{"formula": "rhombohedral Mg2PCl", "sg": "R3m", "case": "substitutional Se impurity at the Cl site, 1 in 7", "xc": "GGA-PBE", "lattice constant a [Å]": 4.216, "lattice constant c [Å]": 20.41, "mean distance from the doped site to its 4 nearest neighbours [Å]": 2.617, "change in volume per atom [%]": 0.653}
{"formula": "rhombohedral Co4GeSi3", "sg": "R3", "case": "substitutional Ni impurity at the Co site (next to 6 Co, 1 Ge and 6 Si), 1 in 16", "xc": "GGA-PBE", "lattice constant a [Å]": 6.337, "lattice constant c [Å]": 7.831, "mean distance from the doped site to its 13 nearest neighbours [Å]": 2.578, "change in volume per atom [%]": 0.214}
{"formula": "monoclinic Ga2AlAs3", "sg": "Pm", "xc": "GGA-PBE", "lattice constant a [Å]": 7.048, "lattice constant b [Å]": 4.074, "lattice constant c [Å]": 9.968}
{"formula": "perovskite potassium magnesium fluoride", "sg": "Pm-3m", "case": "substitutional Bi impurity at the Mg site, 12.5% Bi", "xc": "GGA-PBEsol", "lattice constant a [Å]": 4.112, "mean distance from the doped site to its 6 nearest neighbours [Å]": 2.271, "change in volume per atom [%]": 9.841}
{"formula": "hexagonal dimanganese phosphide", "sg": "P-62m", "xc": "GGA-PBE", "lattice constant a [Å]": 6.072, "lattice constant c [Å]": 3.258, "measured": "a = 6.074, c = 3.454 Å (diffraction)"}
{"formula": "niobium disulfide", "case": "freestanding sheet", "xc": "GGA-PBEsol", "lattice constant a [Å]": 3.328, "height between the outermost atoms [Å]": 3.080}
{"formula": "Sn2SiGe", "sg": "Imm2", "xc": "GGA-PBE", "lattice constant a [Å]": 4.331, "lattice constant b [Å]": 14.19, "lattice constant c [Å]": 7.490, "density [g/cm³]": 4.878, "mean distance to the nearest neighbour [Å]": 2.541, "shortest distance between two atoms other than H [Å]": 2.453}
{"formula": "CdZnO2", "sg": "R3m", "xc": "r²SCAN", "lattice constant a [Å]": 3.374, "lattice constant c [Å]": 17.08}
{"formula": "HfCoNiSi2", "sg": "I-4m2", "case": "Fe substituting for Co, 1 in 5", "xc": "GGA-PBEsol", "lattice constant a [Å]": 3.684, "lattice constant c [Å]": 9.646, "mean distance from the doped site to its 4 nearest neighbours [Å]": 2.236, "change in volume per atom [%]": 0.082}
{"formula": "hexagonal SrPtAs", "sg": "P63/mmc", "xc": "r²SCAN", "lattice constant a [Å]": 4.264, "lattice constant c [Å]": 9.038, "measured": "a = 4.245, c = 8.951 Å (single crystal, 298 K, single-crystal X-ray diffraction)"}
{"formula": "rhombohedral Ni4GeSi3", "sg": "R3", "case": "substitutional Al impurity at the Ge site, 1 in 4", "xc": "GGA-PBEsol", "lattice constant a [Å]": 6.345, "lattice constant c [Å]": 7.887, "mean distance from the doped site to its 7 nearest neighbours [Å]": 2.450, "change in volume per atom [%]": -0.613}
{"formula": "hexagonal titanium dioxide", "sg": "P6222", "case": "substitutional Er impurity at the Ti site, 1 in 9", "xc": "GGA-PBEsol", "lattice constant a [Å]": 5.766, "lattice constant c [Å]": 6.341, "mean distance from the doped site to its 4 nearest neighbours [Å]": 2.044, "change in volume per atom [%]": 3.975}
{"formula": "YScInN3", "sg": "P3m1", "case": "Ti substituting for Y, 1 in 4", "xc": "GGA-PBE", "lattice constant a [Å]": 3.314, "lattice constant c [Å]": 8.012, "mean distance from the doped site to its 6 nearest neighbours [Å]": 2.244, "change in volume per atom [%]": -2.914}
{"formula": "monoclinic SnGe3", "sg": "Cm", "xc": "GGA-PBEsol", "lattice constant a [Å]": 21.66, "lattice constant b [Å]": 4.153, "lattice constant c [Å]": 6.844}
{"formula": "trigonal TaNbSi2C4", "sg": "P3m1", "case": "substitutional In impurity at the Si site (site 1 of 2), 1 in 8", "xc": "GGA-PBEsol", "lattice constant a [Å]": 3.249, "lattice constant c [Å]": 10.94, "mean distance from the doped site to its 4 nearest neighbours [Å]": 2.181, "change in volume per atom [%]": 2.673}
{"formula": "tetragonal iridium oxide", "sg": "P42/mnm", "xc": "GGA-PBE", "lattice constant a [Å]": 4.540, "lattice constant c [Å]": 3.189, "density [g/cm³]": 11.33, "mean distance to the nearest neighbour [Å]": 1.981, "shortest distance between two atoms [Å]": 1.981, "measured": "a = 4.49, c = 3.14 Å (rutile), density 11.7 g/cm³"}